DFT results

According to r²SCAN+U, δ-AgV<sub>2</sub>O<sub>5</sub> (remark: the magnetic order is undecided) has a largest atomic moment of 0.65 μB, a magnetisation of 0.12 T and a lead of parallel spins over the best other order of 0.0 meV per magnetic atom. According to r²SCAN, ScFe2Si2 [Pbcm] has a largest atomic moment of 2.20 μB, a magnetisation of 0.00 T and a lead of parallel spins over the best other order of -94 meV per magnetic atom. According to r²SCAN, BaFe<sub>2</sub>GeSe<sub>6</sub> [P-1] has a largest atomic moment of 3.22 μB, a magnetisation of 0.00 T and a lead of parallel spins over the best other order of -187 meV per magnetic atom. According to GGA-PBEsol, ScFe<sub>6</sub>Si<sub>6</sub> [P6/mmm] has a largest atomic moment of 1.27 μB, a magnetisation of 0.00 T, a size of the spin polarisation at Fermi level of 0.00 % and a lead of parallel spins over the best other order of -14 meV per magnetic atom. Experiment gives CoH (Fm-3m) an ordered moment of 1.3 μB (powder, for Co). At the r²SCAN level, rock-salt cobalt monohydride shows a largest atomic moment of 1.55 μB, a magnetisation of 0.00 T and a lead of parallel spins over the best other order of -38 meV per magnetic atom. According to r²SCAN, Sc<sub>4</sub>Mn [C2/m] has a largest atomic moment of 3.90 μB, a magnetisation of 0.00 T, a size of the spin polarisation at Fermi level of 0.00 % and a lead of parallel spins over the best other order of -28 meV per magnetic atom. Experiment gives Co2FeAl0.5Si0.5 (alloy, Heusler, Fm-3m) a saturation moment per atom of 1.38 μB (epitaxial film, SQUID magnetometry). At the r²SCAN level, Fe<sub>2</sub>Co<sub>4</sub>AlSi [P4/mmm] shows a largest atomic moment of 3.03 μB, a magnetisation of 1.44 T, a size of the spin polarisation at Fermi level of 100 % and a lead of parallel spins over the best other order of 311 meV per magnetic atom. According to r²SCAN+rVV10, BiNb2O7 [P21/c] has a largest atomic moment of 0.56 μB, a magnetisation of 0.00 T and a lead of parallel spins over the best other order of -3 meV per magnetic atom. According to r²SCAN+rVV10, VTe [R-3m] has a largest atomic moment of 2.59 μB, a magnetisation of 0.00 T and a lead of parallel spins over the best other order of -140.9 meV per magnetic atom. According to r²SCAN, Mn<sub>2</sub>TcSi [I4/mmm] has a largest atomic moment of 3.24 μB, a magnetisation of 0.07 T, a size of the spin polarisation at Fermi level of 33 % and a lead of parallel spins over the best other order of -67 meV per magnetic atom. According to r²SCAN, YMnScAlO<sub>6</sub> [P31m] (remark: the magnetic order is undecided) has a largest atomic moment of 3.15 μB, a magnetisation of 0.14 T and a lead of parallel spins over the best other order of -91 meV per magnetic atom. At the r²SCAN+rVV10 level, BaAuF6 [C2/m] shows a largest atomic moment of 0.40 μB, a magnetisation of 0.00 T and a lead of parallel spins over the best other order of -12 meV per magnetic atom. According to r²SCAN, Pd<sub>3</sub>Ge<sub>2</sub>O<sub>5</sub> [C2/m] (remark: the magnetic order is undecided) has a largest atomic moment of 0.40 μB, a magnetisation of 0.08 T, a size of the spin polarisation at Fermi level of 39 % and a lead of parallel spins over the best other order of 0.0 meV per magnetic atom. According to r²SCAN, Ni<sub>3</sub>Pd<sub>2</sub>Cu<sub>3</sub> [R-3m] has a largest atomic moment of 0.74 μB, a magnetisation of 0.28 T, a size of the spin polarisation at Fermi level of 60 % and a lead of parallel spins over the best other order of 13 meV per magnetic atom. At the r²SCAN level, Cu2GeO5 [R-3m] shows a largest atomic moment of 0.87 μB, a magnetisation of 0.00 T and a lead of parallel spins over the best other order of -158 meV per magnetic atom. At the r²SCAN+U level, BaNiTiO<sub>4</sub> [Pmc2<sub>1</sub>] shows a largest atomic moment of 1.69 μB, a magnetisation of 0.00 T and a lead of parallel spins over the best other order of -1 meV per magnetic atom. According to r²SCAN, Ag2HfIrO5 [Pmn21] has a largest atomic moment of 0.66 μB, a magnetisation of 0.00 T, a size of the spin polarisation at Fermi level of 0.00 % and a lead of parallel spins over the best other order of -54 meV per magnetic atom. At the r²SCAN level, CrV(PO<sub>4</sub>)N [C2] shows a largest atomic moment of 2.26 μB, a magnetisation of 0.00 T and a lead of parallel spins over the best other order of -110.6 meV per magnetic atom. At the r²SCAN+U level, manganese orthotellurate (Mn<sub>3</sub>TeO<sub>6</sub>) [R3] (remark: the magnetic order is undecided) shows a largest atomic moment of 4.20 μB, a magnetisation of 0.50 T and a lead of parallel spins over the best other order of -28.7 meV per magnetic atom. At the r²SCAN+rVV10 level, FeCoRhSbAs<sub>4</sub> [Cmc2<sub>1</sub>] shows a largest atomic moment of 2.37 μB, a magnetisation of 0.00 T, a size of the spin polarisation at Fermi level of 0.00 % and a lead of parallel spins over the best other order of -69 meV per magnetic atom. At the r²SCAN level, PdO [Fm-3m] shows a largest atomic moment of 0.98 μB, a magnetisation of 0.00 T and a lead of parallel spins over the best other order of -152.6 meV per magnetic atom. Measurements on CoBr2 (P-3m1) find an ordered moment of 2.86 μB (for Co, 4.2 K). According to r²SCAN+rVV10, cobalt bromide (CoBr<sub>2</sub>) [Pna2<sub>1</sub>] has a largest atomic moment of 2.45 μB, a magnetisation of 0.00 T and a lead of parallel spins over the best other order of -38 meV per magnetic atom. According to r²SCAN+rVV10, BiScIrO<sub>6</sub> [Pnc2] has a largest atomic moment of 0.69 μB, a magnetisation of 0.00 T, a size of the spin polarisation at Fermi level of 0.00 % and a lead of parallel spins over the best other order of -18 meV per magnetic atom. According to r²SCAN+rVV10, Ti3Nb3CdGa [R3] (remark: the magnetic order is undecided) has a largest atomic moment of 0.24 μB, a magnetisation of 0.12 T, a size of the spin polarisation at Fermi level of 19 % and a lead of parallel spins over the best other order of 2 meV per magnetic atom.